Calculated properties

orthorhombic AuAlSe$_{2}$ (Pmn2$_{1}$), 2D sheet, 3 layers by HSE06@PBE => computed band gap 1.11 eV
orthorhombic ordered Mo$_{0.75}$W$_{0.25}$Si$_{2}$(0 1 0) surface (Immm), 7.8 Å film by r2SCAN+rVV10 => computed band gap 0.00 eV
Ga3PAsSb (P3m1), (11-20) surface, 4.1 Å film by GGA-PBEsol => computed band gap 1.49 eV
hexagonal NaIn$_{2}$ (P6/mmm) by PBE+D3 => computed band gap 0.00 eV
monoclinic ordered SnSe$_{0.75}$S$_{1.25}$ (Cm) by PBE+D3(BJ) => computed band gap 0.89 eV; vs measured: SnSe0.75S1.25 (alloy, P-3m1): optical gap = 1.71 eV (300 K, piezoreflectance)
wurtzite BeTe (P63mc), (11-20) surface, 16.0 Å film by r2SCAN meta-GGA => computed band gap 2.58 eV; vs measured: bulk BeTe (F-43m): band gap = 2.8 eV
GeSiN2O (P21), (100) surface, 19.2 Å film by GGA-PBEsol => computed band gap 3.06 eV
Cu4Ag2GaSn (Amm2) by GGA-PBEsol => computed band gap 0.00 eV
cubic TiPtSi(1 1 0) surface (F-43m), 4.2 Å film by optB88-vdW => computed band gap 0.00 eV
monoclinic ordered Ge$_{0.5}$Si$_{0.5}$O$_{2}$ (P2$_{1}$/c) by PBE+D3 => computed band gap 2.44 eV
rhombohedral CdCl$_{2}$ (cadmium(II) chloride) (R-3m), 2D sheet, 4 layers by PBEsol+D3(BJ) => computed band gap 3.50 eV; vs measured: bulk CdCl2 (R-3m): band gap = 6.4 eV (single crystal, near-normal-incidence reflectance)
zincblende aluminium phosphide(1 1 0) surface, 17.4 Å film by GGA-PBE => computed band gap 1.19 eV; vs measured: bulk AlP (F-43m): band gap = 2.5 eV (300 K)